Simulation summary

Crystal	Space group	System	Functional	Remark	Result	measured
PtMg₂	Fm3̄m, No. 225	-	PBE	without LO-TO splitting	highest Γ-point phonon frequency 268 cm^-1	-
BaSrRu2O6	P4/mmm	-3% biaxial strain in the (001) plane	SevenNet-l3i5 (machine-learned potential)	-	volume per atom 12.6 Å^3/atom	-
ordered Hf₀.₅Ti₀.₅VO₄	Pm, No. 6	at 8 GPa	r²SCAN	-	volume per atom 10.3 Å^3/atom	-
TaWMoS6	-	sheet, -1.2% biaxial strain in its plane	PET-OMAD-S (machine-learned potential)	without LO-TO splitting	highest Γ-point phonon frequency 440 cm^-1	-
PtPdGeSi	P2₁/m, No. 11	-0.5% biaxial strain in the (001) plane	PBE	-	volume per atom 15.9 Å^3/atom	-
cubic spinel ZnGa₂O₄	-	-	PBE	-	Hill shear modulus 77.11 GPa; Young's modulus (Voigt–Reuss–Hill average) 200.7 GPa; elastic modulus C11 232.5 GPa; elastic modulus C12 136.0 GPa; elastic modulus C44 105.5 GPa	Young's modulus = 227 GPa (polycrystal)
AlGa₂N₃	Imm2, No. 44	+1.5% biaxial strain in the (001) plane	rev-vdW-DF2	-	E_strain 3.788 meV atom⁻¹; average in-plane stress (tensile positive) 3.707 GPa	-
fcc Cu	-	-	RPBE	-	mean density of states in a window of roughly ±0.2 eV centred on EF 0.300 states/eV per atom; average electron speed at the Fermi level 11.16 10⁵ m/s; elastic modulus C11 144.9 GPa; elastic modulus C12 106.6 GPa; elastic modulus C44 74.97 GPa	C11 = 168 GPa (fcc, single crystal, 298 K), C12 = 121.4 GPa (fcc), C44 = 75.8 GPa (fcc)
InScAl2O6	P21/c	-	SevenNet-0+D3(BJ) (machine-learned potential)	-	Hill shear modulus 66.32 GPa; Young's modulus (Voigt–Reuss–Hill average) 173.1 GPa	-
Ge2SeTe	R-3m	-	LDA	doubtful: it includes the strain energy of another functional's geometry	enthalpy of formation -0.13 eV atom⁻¹	-
InSe	-	sheet, -1.5% biaxial strain in its plane	PBEsol	-	theoretical smallest direct gap 1.995 eV	-
W₂PtNi	C2/m, No. 12	-	MACE-MPA-0 (machine-learned potential)	-	enthalpy of formation 0.04 eV atom⁻¹	-
ordered Mg₀.₅Zn₀.₅O	P3m1, No. 156	P3m1 order with 17% unlike pairs	LDA	doubtful: it includes the strain energy of another functional's geometry	enthalpy of formation -2.18 eV atom⁻¹	-
ZnSnH6	R-3m	at 20 GPa	PBEsol	-	mean density of states in a window of roughly ±0.2 eV centred on EF 0.149 states/eV per atom	-
ordered Ta₀.₅Nb₀.₅Si₀.₅Ge₀.₅	Pmm2, No. 25	-	PBE	-	mean density of states in a window of roughly ±0.2 eV centred on EF 0.373 states/eV per atom	-
Sn3Ge3P5N3	P-6	-	r²SCAN	-	volume per atom 20.4 Å^3/atom	-
ScInAlN3	P3m1	-	PBEsol	-	volume per atom 10.7 Å^3/atom	-
In₂AlP₃	I4̄m2, No. 119	-	MACE-MPA-0 (machine-learned potential)	-	Hill shear modulus 35.19 GPa; Young's modulus (Voigt–Reuss–Hill average) 91.90 GPa; elastic modulus C11 136.0 GPa; elastic modulus C12 35.18 GPa; elastic modulus C13 64.10 GPa; elastic modulus C33 110.9 GPa	-
SiGe	P63/mmc	-	PBEsol	-	enthalpy of formation 0.27 eV atom⁻¹	-
La₂Y₂Al₂O₉	P3m1, No. 156	-	HSEsol	-	theoretical energy band gap 3.13 eV	-
rhombohedral ScF₃	R3̄c, No. 167	-	PBE	without LO-TO splitting	highest Γ-point phonon frequency 618 cm^-1	ScF3 (Pm-3m): highest zone-centre phonon = 520 cm⁻¹ (powder, infrared absorption band)
RuPd	P4/mmm	-	SevenNet-l3i5 (machine-learned potential)	-	volume per atom 14.6 Å^3/atom	-
Cu₂TlSe₂	I4/mmm, No. 139	+3% uniaxial strain along [100]	r²SCAN	-	mean density of states in a window of roughly ±0.2 eV centred on EF 0.509 states/eV per atom; E_strain 3.605 meV atom⁻¹; uniaxial stress (tension positive) 1.838 GPa	-
CrCl₃	P3₂12, No. 153	-	PBE0	-	magnetic moment 0.75 μB/atom	CrCl3 (rhombohedral low-temperature phase, R-3): saturation moment per atom = 0.75 μB (in a saturating field, 2 K, magnetization)